First-principles data

Sn2TeO5 (C2/c)
functional: LAK
calculated VBM–CBM gap: 1.7 eV

CdZn5S5Se (P3m1), +0.8% biaxial strain in the (10-10) plane
functional: PBEsol+D3(BJ)
calculated VBM–CBM gap: 1.2 eV

GeO2 (C2221)
functional: LDA
calculated VBM–CBM gap: 3.4 eV
lab value: GeO2 (rutile, P42/mnm): band gap 4.6 eV (single crystal, spectroscopic ellipsometry)

ZnSiO3 (C2/m), at 6 GPa
functional: r²SCAN
calculated VBM–CBM gap: 3.3 eV

Y166 (P6/mmm), +2.4% uniaxial strain along [0001], other dimensions held
functional: WC
calculated VBM–CBM gap: 0.0 eV

KBiTi2O6 (I-42m)
functional: HSE06
calculated VBM–CBM gap: 3.6 eV
lab value: K0.5Bi0.5TiO3 (alloy, P4mm): optical gap 3.01 eV (ceramic, direct-gap Tauc plot, UV-visible Tauc plot)

GaAl2P3 (Imm2)
functional: PBE0@PBE
calculated VBM–CBM gap: 2.9 eV

Mn3Co2NiPb6 (Cmmm)
functional: r²SCAN
calculated VBM–CBM gap: 0.0 eV